- lithium antimonide (Li3Sb) (space group P6_3/mmc): HSE06+D3 net magnetic moment μ 0.00 Bohr magnetons per atom
- Li5Ti8O16 (space group P1): r2SCAN+rVV10, from the Fermi surface directionally averaged Drude plasma energy 1.82 eV
- Na2SiS3 (space group Cmc2_1): r²SCAN shear modulus μ 13 GPa, Young's modulus 34 GPa
- YPdAg (space group Cmcm): r2SCAN+rVV10 mean atomic volume 20.1 Å³ per atom
- SrPbO2 (space group C2/c): r2SCAN, harmonic r2SCAN wavenumber of the lowest Γ-point optical phonon (negative when imaginary) 53 cm⁻¹, highest Γ-point phonon frequency without LO-TO splitting (r2SCAN) 380 cm⁻¹, softest cell-doubling zone-boundary phonon in r2SCAN (imaginary frequencies given as negative) -22 cm⁻¹, frequency of the most unstable phonon mode from r2SCAN (negative, or 0 if all modes are stable) -22 cm⁻¹, highest phonon frequency calculated with r2SCAN 500 cm⁻¹
- Sc3S2 (space group R-3m): r2SCAN+rVV10 transport spin polarization (negative if minority spins dominate) 25 %, rms Fermi velocity 3.16 10⁵ m/s, lowest plasma frequency ωp along any direction 2.58 eV, ρ0λ 25.8 10⁻¹⁶ Ω m², ρλ figure of merit along the optimum axis 24.8 10⁻¹⁶ Ω m², ρλ along the worst axis 28.2 10⁻¹⁶ Ω m²
- CaAu10Al2 (space group Fmmm): Eliashberg theory (on r2SCAN's linear response, with PBEsol's spin-orbit correction) γ (r2SCAN, with SOC correction if any) 15.53 mJ/(mol K²), anisotropic Migdal–Eliashberg critical temperature Tc (r²SCAN, SOC-corrected where applicable) 1.4 K, λ 0.67, Tc (isotropic Migdal–Eliashberg) 1.3 K, intrinsic London penetration depth from r²SCAN, with any correction for spin-orbit coupling 56 nm, coherence length ξ of the defect-free superconductor from r2SCAN, with any correction for spin-orbit interaction 437 nm
- Hf3SnO8 (space group Immm): r2SCAN+rVV10 crystallographic density Dx 8.74 g cm⁻³, energy above the convex hull of competing phases 56 meV atom⁻¹, cohesive energy of the solid 7.19 eV/atom
- Ca10Bi4O3 (space group I4/mmm): r2SCAN+rVV10 shear modulus μ 27 GPa, Young's modulus 69 GPa
- chalcopyrite copper gallium sulfide (space group I-42d): r2SCAN0 net magnetic moment μ 0.00 Bohr magnetons per atom
- zircon scandium vanadate: r²SCAN lattice thermal conductivity along the a axis at 300 K from the Boltzmann transport equation with r2SCAN 3.98 W/m-K, r2SCAN lattice thermal conductivity κL in the b direction at 300 K from the phonon Boltzmann equation 3.98 W/m-K, c-axis lattice thermal conductivity at 300 K from the Boltzmann transport equation with r2SCAN 3.77 W/m-K, r2SCAN BTE mean free path Λ50 at 50% thermal conductivity accumulation at 300 K 3.2 nm, isotopically pure average lattice thermal conductivity at 300 K (r2SCAN, BTE) 3.92 W/m-K, four-phonon contribution to the total scattering rate of heat-carrying phonons at 300 K (BTE, r2SCAN) 14.2 %
- ZrNb2W (space group Fm-3m): G0W0@r2SCAN G0W0 electron lifetime at 2 eV 6.85 fs, G0W0 electron inelastic mean free path at 2 eV 3.9 nm, G0W0 electron inelastic mean free path at 5 eV 0.7 nm, G0W0 hole lifetime at 2 eV 3.4 fs, G0W0 hole inelastic mean free path at 2 eV 1.3 nm
- Mn2FeAl3(310) surface (space group C2/m): r²SCAN specific surface energy 1.58 J m⁻²
- Cd3ZnS4 (space group I-42m), (110) surface: r²SCAN specific surface energy 0.48 J m⁻²
- Sc4Mg3Al (space group P4/mmm): r²SCAN (remark: the magnetic order is undecided) net magnetic moment μ 0.10 Bohr magnetons per atom
- Os2Be2Al (space group P4/mbm): r²SCAN lowest plasma frequency ωp along any direction 2.49 eV, ωp (maximum over directions) 2.61 eV, ħω_p,a 2.49 eV, plasma frequency along the b axis 2.49 eV, c-axis plasma energy ħω_p 2.61 eV, rms Fermi velocity 2.36 10⁵ m/s
- ordered BeTe0.5Se0.5 (space group I-42d): HSE06 calculated Eg 2.93 eV
- Ag3BO3 (space group R-3c), (10-14) surface: r2SCAN+rVV10 (remark: perhaps lowered by a distortion) specific surface energy 0.72 J m⁻²
- Hg2CdTe2Se (space group Cmc2_1): r2SCANh net magnetic moment μ 0.00 Bohr magnetons per atom
- FeIn2S4 (space group P-3m1): HSE06 calculated Eg 1.60 eV; vs lab value: FeIn2S4 (alloy, Fd-3m): band gap = 1.38 eV (300 K, optical transmission)
- Cu5Cr2O10 (space group P-1), temperature: 300: Boltzmann equation in PET-OMat, on a structure that the potential relaxed and DFT didn't average phonon linewidth-to-frequency ratio at 300 K from the Boltzmann transport equation with a machine-learned interatomic potential 18.06 %
- Ta2Se (space group P4/nmm): r2SCAN+rVV10, from the optical spectrum ωp,intra 2.88 eV
- La3AsS6 (space group Cmc21), (110) surface: r2SCAN+rVV10 specific surface energy 0.61 J m⁻²
- Y2Ir2Si (space group C2/m), spin-orbit: if heavy: Eliashberg theory (on r2SCAN's linear response, with PBEsol's spin-orbit correction) coherence length ξ of the defect-free superconductor from r2SCAN, with any correction for spin-orbit interaction 606 nm, λ⟨ω²⟩ (r2SCAN, with any SOC correction) 133 meV²
- PbGe(BO3)2(01-18) surface (space group R-3): r²SCAN specific surface energy 0.75 J m⁻²
- GdNiSb (space group F-43m): r²SCAN net magnetic moment μ 0.00 Bohr magnetons per atom
- Y2Rh9B6 (space group P6/mmm): r²SCAN crystallographic density Dx 8.48 g cm⁻³, energy above the convex hull of competing phases -32 meV atom⁻¹, cohesive energy of the solid 6.25 eV/atom, density of states at the Fermi level 0.18 per eV per atom
- Hf2AsTe2 (space group R-3m), gap: HSE06: PBEsol, with independent particles film thickness required to reach an optical density of 3 at 193 nm 49 nm, n_film(193 nm) 1.73, film extinction coefficient at 193 nm 2.20
- ScHfSn(11-20) surface (space group P6_3/mmc): r²SCAN specific surface energy 1.21 J m⁻²
- Hf2ZrGaN(130) surface (space group Cmcm): r²SCAN specific surface energy 1.85 J m⁻²
- Li2MnSnO4 (space group Pc): r²SCAN net magnetic moment μ 0.00 Bohr magnetons per atom
- ordered Mg0.5Zn0.5S (space group P-4m2): HSEsol optical dielectric constant 4.48, min. optical phonon freq. (Γ point) 108 cm⁻¹, ω_max(Γ) with LO–TO splitting 427 cm⁻¹